{"formula": "LaV2O6", "sg": "C2/m", "case": "-1.5% biaxial strain in the (010) plane", "xc": "PET-OMat-S (machine-learned potential)", "cell volume per atom [A^3/atom]": 15.9}
{"formula": "BaMoSe3", "sg": "Pm-3m", "xc": "r2SCAN meta-GGA", "cell volume per atom [A^3/atom]": 25.6}
{"formula": "Ba2HfTaO6", "sg": "P4/mmm", "case": "+2% (110) biaxial strain", "xc": "MACE-MPA-0 (machine-learned potential)", "cell volume per atom [A^3/atom]": 14.9}
{"formula": "β-BFO", "sg": "Pnma", "case": "pressurized to 4 GPa", "xc": "GGA-PBEsol", "remark": "not the ground state; doubtful", "cell volume per atom [A^3/atom]": 11.0, "lab value": "BiFeO3 (R3c) at ambient pressure: volume = 12.47 Å³/atom (295 K, diffraction)"}
{"formula": "ScHf3C2Te2", "sg": "P-3m1", "case": "P-3m1-ordered, unlike-pair fraction 17%", "xc": "GGA-PBEsol", "cell volume per atom [A^3/atom]": 17.2}
{"formula": "InAl4AsPSb3", "sg": "P1", "xc": "GGA-PBEsol", "cell volume per atom [A^3/atom]": 26.8}
{"formula": "Nb2Co3Cu", "sg": "R-3m", "case": "-1% (10-10) biaxial strain", "xc": "SevenNet-0 (machine-learned potential)", "cell volume per atom [A^3/atom]": 12.8}
{"formula": "Ti2CrPt9", "sg": "P4/mmm", "case": "-3% (110) biaxial strain", "xc": "GGA-PBEsol", "cell volume per atom [A^3/atom]": 14.2}
{"formula": "RhCo3Al4", "sg": "P4/mmm", "case": "+2.25% uniaxial strain along [001]", "xc": "r2SCAN meta-GGA", "cell volume per atom [A^3/atom]": 11.9}
{"formula": "Ca2Au2Ga3Al", "sg": "Cm", "xc": "SevenNet-0 (machine-learned potential)", "cell volume per atom [A^3/atom]": 20.4}
{"formula": "Au6In2Ag", "sg": "C2/m", "xc": "HSE06 hybrid DFT", "cell volume per atom [A^3/atom]": 18.6}
{"formula": "Ba3ZnP2O", "sg": "P4/mmm", "case": "at 1.5 GPa", "xc": "r2SCAN meta-GGA", "cell volume per atom [A^3/atom]": 30.1}
{"formula": "SnPtO4", "sg": "Cmmm", "case": "-0.75% biaxial strain in the (100) plane", "xc": "r2SCAN meta-GGA", "cell volume per atom [A^3/atom]": 11.4}
{"formula": "Ca2TeF2", "sg": "P-3m1", "xc": "r2SCAN+SOC", "cell volume per atom [A^3/atom]": 20.9}
{"formula": "MgZnHg2Te4", "sg": "I-42m", "case": "+3% (001) biaxial strain", "xc": "GGA-PBEsol", "cell volume per atom [A^3/atom]": 33.0}
{"formula": "TeAsI", "sg": "P21/m", "case": "+1.2% biaxial strain in the (100) plane", "xc": "HSE06+D3", "cell volume per atom [A^3/atom]": 33.6}
{"formula": "HfZr2CoNi2Al3", "sg": "Amm2", "xc": "r2SCAN meta-GGA", "cell volume per atom [A^3/atom]": 15.6}
{"formula": "2H-tantalum(IV) sulfide", "case": "-0.5% (0001) biaxial strain", "xc": "r2SCAN+D3(BJ)-ATM", "cell volume per atom [A^3/atom]": 19.3, "lab value": "unstrained TaS2 (P63/mmc): volume = 19.18 Å³/atom (diffraction)"}
{"formula": "LiCdCl3", "sg": "C2/m", "xc": "optB88-vdW", "cell volume per atom [A^3/atom]": 25.0}
{"formula": "NaScRuH6", "sg": "F-43m", "xc": "SevenNet-0 (machine-learned potential)", "cell volume per atom [A^3/atom]": 8.9}
{"formula": "C8H2Cl4O4", "sg": "C2/m", "xc": "PET-OMat-S+D3(BJ) (machine-learned potential)", "remark": "doubtful: it relaxed to a cell whose proportions differ from the given one's by over 8%", "cell volume per atom [A^3/atom]": 14.9}
{"formula": "GeSb2S4", "sg": "I-4m2", "xc": "PET-OMat-S (machine-learned potential)", "cell volume per atom [A^3/atom]": 23.5}
{"formula": "Cd2SiTe4", "sg": "I-42m", "xc": "r2SCAN meta-GGA", "cell volume per atom [A^3/atom]": 34.7}
{"formula": "HfSiSe", "sg": "P4/nmm", "xc": "DFT-LDA", "cell volume per atom [A^3/atom]": 17.2, "lab value": "volume = 18.27 Å³/atom (diffraction)"}